Calculated properties

Q: What does DFT-LDA give for SnCoGe (space group F$\bar{4}$3m) (remark: without LO-TO splitting)?
A: The highest zone-center phonon frequency is 211 cm-1.

Task: estimate the AM05 result for Ru3Si (space group Fm-3m).
Answer: density of states within about 0.2 eV of the Fermi level 1.398 states/eV per atom, mean Fermi velocity 2.370 10⁵ m/s, spin polarisation near the Fermi level 8.42 % and largest spin moment on one atom 0.911 μB

Task: estimate the PET-OMat-S (machine-learned potential) result for ZrNbAs2 (space group P-6m2).
Answer: volume 19.5 Å³/atom

Task: estimate the DFT (PBEsol) result for Y$_2$RuNi (space group P4/mmm).
Answer: volume 18.7 Å³/atom

Task: estimate the DFT (PBEsol) result for AlVGe (space group P4/nmm).
Answer: formation energy -0.28 eV/atom

Task: estimate the r²SCAN+SOC result for Cd4LaY (space group F-43m) (on the lattice of Mg4LaY).
Answer: density of states within about 0.2 eV of the Fermi level 0.787 states/eV per atom

Q: What does hybrid DFT (HSE06) give for Rb$_2$LiIrCl$_6$ (space group I4/m)?
A: The formation energy is -1.51 eV/atom.

Q: What does BLYP+D3 give for ordered Mg$_{0.75}$Hg$_{0.25}$O (space group Pmmm)?
A: The hole mass (harmonic mean over directions) is 1.082 m_e.

Q: What does DFT (PBEsol) give for Mg2YAs2 (space group P-3m1)?
A: The elastic constant C33 is 109.8 GPa, the elastic constant C44 is 53.95 GPa, the Poisson's ratio (Hill average) is 0.263, the longitudinal speed of sound in a polycrystal is 5.261 km/s, the transverse speed of sound in a polycrystal is 2.981 km/s and the elastic Debye temperature is 353.0 K.

Task: estimate the hybrid DFT (HSE06) result for CuAu-ordered copper indium sulfide (space group P$\bar{4}$m2) (ε$_{biax}$ = -1% in the (001) plane).
Answer: lattice constant a 3.909 Å, lattice constant c 5.594 Å, density 4.710 g/cm³, mean distance to the nearest neighbour 2.371 Å, shortest distance from Cu to its first shell of neighbours 2.337 Å and longest distance from Cu to its first shell of neighbours 2.337 Å
In the lab, unstrained CuInS2 (chalcopyrite, I-42d) shows a density of 4.71 g/cm³. In the lab, unstrained CuInS2 (P-4m2) shows a = 3.932, c = 5.498 Å (single crystal, single-crystal X-ray diffraction).

Task: estimate the DFT (r2SCAN) result for SrScIn (space group P4/nmm).
Answer: formation energy -0.45 eV/atom

Q: What does PET-OMat-S (machine-learned potential) give for Al$_6$BAs$_7$ (space group R3m)?
A: The bulk modulus is 71 GPa.